Computed values

[r²SCAN] Ga3N2As [P3m1, trigonal], -0.5% isotropic strain within the (0001) plane: atomic volume = 14.7 Å^3/atom
[PET-OMat-S (machine-learned potential)] zirconium(III) nitride [P6_3/mmc, hexagonal], -1.5% isotropic strain within the (0001) plane: atomic volume = 11.9 Å^3/atom; vs lab value: unstrained ZrN (Fm-3m): volume 11.99 Å³/atom (diffraction)
[GGA-PBEsol] Ta2TiVC4 [C2/m], -1.2% uniaxial strain along [010]: atomic volume = 10.2 Å^3/atom
[GGA-PBEsol] FeCoPdNi [Pmmm, orthorhombic]: atomic volume = 11.8 Å^3/atom
[GFN1-xTB (tight binding)] SnSi5 [P-3m1, trigonal]: atomic volume = 23.4 Å^3/atom
[GGA-PBE] CuFeMnO4 [Imma, orthorhombic]: atomic volume = 10.3 Å^3/atom
[rigid-ion Morse (force field)] ordered Zr0.25Ti0.75O2 [P2/m, monoclinic], -1.5% isotropic strain within the (100) plane: atomic volume = 10.9 Å^3/atom
[GGA-PBEsol] HfZr2NbN4 [Cmmm, orthorhombic]: atomic volume = 11.4 Å^3/atom
[r²SCAN] CdSnGe2O7 [C2, monoclinic], -2.4% isotropic strain within the (001) plane: atomic volume = 12.7 Å^3/atom
[PET-OMAD-S (machine-learned potential)] LiCuI2 [Pmn2_1, orthorhombic]: atomic volume = 28.8 Å^3/atom
[MACE-MPA-0 (machine-learned potential)] Pb6ZnSe7 [R-3m, rhombohedral]: atomic volume = 28.4 Å^3/atom
[PET-OMat-S (machine-learned potential)] Pd2AuAg [C2/m, monoclinic], external pressure of 15 GPa: atomic volume = 15.1 Å^3/atom